First-principles data

Task: estimate the BLYP result for perovskite MnNaF$_3$.
Answer: formation energy per atom -2.66 eV per atom

Q: What does vdW-DF3-opt2 give for SbO2 (Pna21)?
A: The formation energy per atom is -1.48 eV per atom.
Experimentally, it has a formation enthalpy of -907.5 kJ/mol for Sb2O4 (cervantite, 298.15 K).

Task: estimate the vdW-DF2 result for argyrodite (Ag$_8$GeS$_6$) (remark: it relaxed far from the starting structure).
Answer: formation energy per atom -0.21 eV per atom
As measured, it has a formation enthalpy of -287.9 kJ/mol (powder, 298 K, EMF with Ag4RbI5 solid electrolyte).

Task: estimate the r2SCAN+D4 result for CsCl-type AlFe.
Answer: formation energy per atom -0.21 eV per atom
Experiment gives it a formation enthalpy of -50 kJ/mol (B2).